Simulation summary

1. MgVO$_2$ (C2/m, monoclinic): r2SCAN formation enthalpy -2.64 eV atom⁻¹
2. TaPt3Se8 (C2/m), at 8 GPa: r2SCAN+rVV10 density of states N(E) averaged over approximately E$_F$ ± 0.4 eV 0.318 states/eV per atom
3. Zr$_4$Li (C2/m, monoclinic): r2SCAN atomic volume 21.6 A^3/atom
4. VNiSb (P6$_3$/mmc, hexagonal): HISS density of states N(E) averaged over approximately E$_F$ ± 0.4 eV 0.240 states/eV per atom, spin polarization ratio near the Fermi energy -10.59 %, largest atomic spin magnetic moment 2.531 μ_B
5. YbFCl (P4/nmm, tetragonal): HSE06 (remark: doubtful: two programs disagree under PBEsol) atomic volume 16.2 A^3/atom
6. VPtSe2Te2 (P-6m2): rev-vdW-DF2 density of states N(E) averaged over approximately E$_F$ ± 0.2 eV 0.690 states/eV per atom, spin polarization ratio near the Fermi energy -23.83 %, largest atomic spin magnetic moment 0.577 μ_B
7. Hf3Ta3Si4 (Amm2): PET-OMat-S (machine-learned potential) bulk modulus K 176 GPa
8. Cs$_3$PSeS$_2$ (Cc, monoclinic): PBEsol conduction-band effective mass 0.62 m_0
9. MgVO$_3$ (Cmcm, orthorhombic), +0.8% biaxial strain parallel to (100): r2SCAN conduction-band effective mass 2.32 m_0
10. Nb$_3$MnO$_6$ (P6$_3$22, hexagonal): MACE-MPA-0 (machine-learned potential) (remark: without LO-TO splitting) highest-frequency Γ mode without LO–TO splitting 570 cm-1
11. Pb₄SSeTe₂ (P4/mmm, tetragonal): HLE16 computed VBM–CBM gap 1.20 eV
12. Cu2ZnSnSe4 (I-42m), +6.75% shear strain between [110] and [001]: B3PW91 (remark: doubtful: the step to a band edge, which was taken from another method's bands, may not hold here) computed minimum direct band gap 0.768 eV; vs observed: unstrained Cu2ZnSnSe4 (I-4): band gap 1.0 eV